First-principles data

| Compound | Symmetry | System | Theory | Result | observed |
|---|---|---|---|---|---|
| molybdenum oxide (Mo<sub>2</sub>O<sub>3</sub>) | R-3c, #167 | under uniaxial strain of +2% in the [11-20] direction, other dimensions fixed | PET-MAD-S 1.6 (machine-learned potential) | energy relative to the unstrained structure 4.563 meV atom⁻¹; σ (uniaxial, tension positive) 6.819 GPa | - |
| B1 BaS | - | - | DFT (LDA) | mean atomic volume 31 Å3/atom | volume 32.58 Å³/atom (diffraction) |
| strontium aluminum tantalum oxide (Sr<sub>2</sub>AlTaO<sub>6</sub>) | P4/mmm, #123 | ordered P4/mmm structure with 33% unlike-atom pairs | DD-RSH-CAM | strong-absorption onset (α = 10 μm⁻¹) 6.093 eV; reflectance (589 nm) 10.06 %; refractive index at 589 nm 1.929; optical extinction coefficient at a wavelength of 589 nm 0.000; refractive index at 193 nm 2.377; optical extinction coefficient at a wavelength of 193 nm 0.265 | - |
| NbHf<sub>3</sub>C<sub>2</sub>Si<sub>2</sub> | P3m1, #156 | +3% uniaxial deformation along [1-100] | DFT-r2SCAN | density of states within about 0.2 eV of the Fermi energy 0.412 states/eV per atom; energy relative to the unstrained structure 7.136 meV atom⁻¹; σ (uniaxial, tension positive) 5.337 GPa | - |
| iron lead silicide (Fe<sub>2</sub>PbSi) | P4/mmm, #123 | - | vdW-DF2 | density of states within about 0.2 eV of the Fermi energy 0.747 states/eV per atom; average v<sub>F</sub> 3.375 10⁵ m/s; spin polarization near the Fermi level -46.92 %; maximum atom-resolved spin moment 1.786 μB | - |
| barium chromium oxide (BaCr<sub>2</sub>O<sub>5</sub>) | Pmmn, #59 | +4.5% uniaxial deformation along [001] | DFT-PBEsol | magnetic moment per atom 0.0 μB per atom | - |
| vanadium telluride (V<sub>3</sub>Te<sub>4</sub>) | R-3, #148 | - | DFT-PBEsol | density of states within about 0.4 eV of the Fermi energy 0.948 states/eV per atom | - |
| intermetallic Ti<sub>2</sub>Co | I4/mmm, #139 | -1.2% uniaxial deformation along [110] | DFT-HSE06 | density of states within about 0.2 eV of the Fermi energy 0.556 states/eV per atom; spin polarization near the Fermi level 12.98 %; maximum atom-resolved spin moment 1.653 μB; energy relative to the unstrained structure 1.510 meV atom⁻¹; σ (uniaxial, tension positive) -2.366 GPa | - |